Simulation summary

When In2GaP2Sb (P3m1) is calculated with LDA, the Hill shear modulus is 33.83 GPa, the polycrystalline Young's modulus (Hill) is 86.50 GPa, the C11 is 117.3 GPa, the C12 is 43.08 GPa, the C13 is 34.67 GPa and the C33 is 125.8 GPa.

When ZnSiN2 (R3m) is calculated with LDA (remark: without LO-TO splitting), the top zone-centre optical mode is 1016 1/cm.

When Hf3SSe5 (P3m1) is calculated with PBE+D3(BJ) (remark: doubtful), the mean electronic dielectric constant ε_∞ is 12.33 and the n_∞ (orientational average) is 3.511.

When chalcopyrite MgSiN2 is calculated with RPBE, the theoretical band gap is 3.57 eV. As measured, MgSiN2 (wurtzite-type superstructure, orthorhombic, Pna21) has a band gap of 5.6 eV (powder, X-ray absorption and emission spectroscopy).

When Mg2ZnCl6 (C2/m) (+1% biaxial strain in the (001) plane) is calculated with PBE+D3(BJ), the mean atomic volume is 22.1 Å³ per atom.

We ran PET-OMat-S (machine-learned potential) on ZrTaC2 (P4/mmm) and found that its Hill shear modulus is 186.8 GPa, its polycrystalline Young's modulus (Hill) is 454.1 GPa, its C11 is 498.0 GPa, its C12 is 180.0 GPa, its C13 is 114.7 GPa and its C33 is 581.6 GPa.

When rutile NiF2 is calculated with PBEsol, the max. atomic spin moment m_s is 1.584 μ_B. In the lab, NiF2 (P42/mnm) shows an ordered moment of 2 μB (tetragonal, for Ni, 23 K).

We ran PET-MAD-S 1.6+D3(BJ) (machine-learned potential) on B4NSb3 (Pmm2) and found that its heat of formation is 0.48 eV atom⁻¹.

We ran PBEsol on Ge2ZrTiO6 (Fm-3m) and found that its mean atomic volume is 12.4 Å³ per atom.

We ran PBEsol on Hf3Nb (Pmm2) and found that its heat of formation is 0.09 eV atom⁻¹.

When hexagonal ZnTe (P6_3mc) is calculated with PET-MAD-S 1.6+D3(BJ) (machine-learned potential), the lowest zone-centre optic mode frequency (negative when imaginary) is 45.15 1/cm.

We ran RPBE+U on CdHgSSe (P3m1) and found that its lowest zone-centre optic mode frequency (negative when imaginary) is 28.27 1/cm.

When RbPbIClBr (Pmmm) is calculated with PBEsol, the mean atomic volume is 41.4 Å³ per atom.

We ran PET-MAD-S 1.6 (machine-learned potential) on ordered Cd0.5Zn0.5Te (P-4m2) (-0.8% uniaxial strain along [001]) and found that its mean atomic volume is 31.6 Å³ per atom.

When BaPbSn2O6 (Amm2) (-0.5% biaxial strain in the (001) plane) is calculated with r2SCAN (remark: doubtful), the hole conductivity effective mass (directional harmonic mean) is 1.417 m₀.

We ran r2SCAN+rVV10 on BiRuO3 (R3c) (+1.5% uniaxial strain along [0001]) and found that its electronic density of states near the Fermi level (within about 0.2 eV) is 0.663 states/eV per atom.

When Pt2GeSi (P21) (on the lattice of Ni2GeSi) is calculated with LDA, the theoretical band gap is 0.00 eV.

When La2YLuO6 (P3m1) is calculated with PBE, the a is 3.794 Å, the lattice constant c is 11.94 Å, the crystal density is 7.115 g/cm³, the mean nearest-neighbour distance is 2.337 Å, the distance from lanthanum to the closest atom in its first coordination shell is 2.302 Å and the first-shell La bond distance (max.) is 2.731 Å.

When SiO2 (Cc) is calculated with PW91, the theoretical band gap is 5.63 eV. Experimentally, SiO2 (α-quartz, P3121) has a band gap of 8.9 eV.

We ran PBEsol on CrCuSeTe (P3m1) (-1.6% uniaxial strain along [0001]) and found that its electronic density of states near the Fermi level (within about 0.2 eV) is 0.262 states/eV per atom, its Fermi velocity averaged over the Fermi surface is 3.551 10⁵ m/s, its electron spin polarization in an energy window around E_F is 64.26 %, its max. atomic spin moment m_s is 2.927 μ_B and its strain energy is 1.013 meV/atom.

We ran PBE+U on NaMnO2 (P2/c) (-2.4% biaxial strain in the (010) plane) and found that its net magnetization is 0.00 μ_B/atom.

When FeVN2Cl2 (P-6m2) (-2% uniaxial strain along [1-100]) is calculated with rev-vdW-DF2, the a is 3.131 Å, the lattice constant c is 10.56 Å, the crystal density is 3.755 g/cm³, the mean nearest-neighbour distance is 2.039 Å, the distance from iron to the closest atom in its first coordination shell is 2.403 Å and the first-shell Fe bond distance (max.) is 2.415 Å.

We ran HSE06 on ordered Sn0.75Si0.25O2 (Cmmm) (at 10 GPa) and found that its theoretical band gap is 3.37 eV.

When B2 CoAl (Pm-3m) is calculated with PBE, the electronic density of states near the Fermi level (within about 0.2 eV) is 0.430 states/eV per atom, the Fermi velocity averaged over the Fermi surface is 2.836 10⁵ m/s, the directionally averaged bare plasma frequency is 3.964 eV and the ρ_0λ averaged over transport directions is 17.11 10⁻¹⁶ Ω m².

We ran rigid-ion Morse (force field) on ScAlO3 (Pm-3m) (remark: without LO-TO splitting) and found that its top zone-centre optical mode is 835 1/cm.

When NaAgGa8 (C2/m) is calculated with PBEsol, the crystal density is 5.968 g/cm³, the mean nearest-neighbour distance is 2.677 Å, the cell length b is 4.700 Å, the lattice constant c is 7.343 Å, the angle between the a and c axes of the conventional cell is 101.5 ° and the average Ag-site bond length (16 nearest neighbors) is 3.316 Å.

We ran PBEsol on Sr2CaTi3O9 (P4/mmm) and found that its mean atomic volume is 11.7 Å³ per atom.

When InSb (Cmcm) is calculated with PBE, the bulk modulus is 36 GPa. In experiments on InSb (zincblende, F-43m), the bulk modulus is 47 GPa.

When GaVGe2 (P3m1) is calculated with LDA (remark: doubtful: it includes the strain energy of another functional's geometry), the heat of formation is 0.29 eV atom⁻¹.

When Li2SiO3 (Cmc2_1) (-2.4% biaxial strain in the (100) plane) is calculated with PBE, the hole conductivity effective mass (directional harmonic mean) is 2.161 m₀.

We ran PBEsol on delta1-MoN and found that its electronic density of states near the Fermi level (within about 0.2 eV) is 0.527 states/eV per atom and its Fermi velocity averaged over the Fermi surface is 6.449 10⁵ m/s.

We ran WC on NiS (Fm-3m) (+1% biaxial strain in the (001) plane, other dimensions held) and found that its DOS at E_F is 0.668 states/eV per atom and its Fermi velocity averaged over the Fermi surface is 6.823 10⁵ m/s.